Cu2CoNi9O16 (P-4m2)
functional: PBE+U
E$_f$: -1.05 eV atom⁻¹

cubic monostrontium ruthenate, pressurized to 10 GPa
functional: MACE-MPA-0 (machine-learned potential)
cell volume per atom: 12.0 Å^3/atom
experimental value: SrRuO3 (Pnma) at ambient pressure: volume = 12.08 Å³/atom (diffraction)